{"compound": "hexagonal PdAl2", "space_group": "P-62m, #189", "method": "DFT-r2SCAN", "formation energy per atom [eV/atom]": -0.60}
{"compound": "Sn4O", "space_group": "Pm-3m", "method": "DFT-r2SCAN", "formation energy per atom [eV/atom]": -0.13}
{"compound": "Cd2La3In", "space_group": "P4/mmm", "method": "BEEF-vdW", "remark": "doubtful: it includes the strain energy of another functional's geometry", "formation energy per atom [eV/atom]": -0.39}
{"compound": "Pd3RhCo6", "space_group": "Amm2", "method": "PET-OMat-S (machine-learned potential)", "formation energy per atom [eV/atom]": 0.05}
{"compound": "hexagonal YCsO2", "space_group": "P63/mmc, #194", "method": "DFT-PBEsol", "formation energy per atom [eV/atom]": -2.54}
{"compound": "tetragonal LaPdGa2Si", "space_group": "I4mm, #107", "method": "DFT-HSE06", "formation energy per atom [eV/atom]": -0.87}
{"compound": "tetragonal Zr4Se3S", "space_group": "I4mm, #107", "method": "LAK", "remark": "doubtful: it includes the strain energy of another functional's geometry", "formation energy per atom [eV/atom]": -1.33}
{"compound": "trigonal SnHfS2Se2", "space_group": "P3m1, #156", "method": "revTPSS", "remark": "doubtful: it includes the strain energy of another functional's geometry", "formation energy per atom [eV/atom]": -0.97}
{"compound": "tetragonal germanium disulfide", "space_group": "I-42d, #122", "experimental value": "GeS2 (P21/c): formation enthalpy -125 kJ/mol (at 298 K, by fluorine bomb calorimetry)", "method": "RPA@r2SCAN", "formation energy per atom [eV/atom]": -0.51}
{"compound": "rhombohedral CaCd2Zn2Se5", "space_group": "R3m, #160", "method": "LAK", "remark": "doubtful: it includes the strain energy of another functional's geometry", "formation energy per atom [eV/atom]": -1.03}
{"compound": "hexagonal YTaB4", "space_group": "P6/mmm, #191", "method": "RPA@r2SCAN", "formation energy per atom [eV/atom]": -0.78}
{"compound": "Sc4GaC2Sb", "space_group": "P-6m2", "method": "MACE-MPA-0 (machine-learned potential)", "formation energy per atom [eV/atom]": -0.68}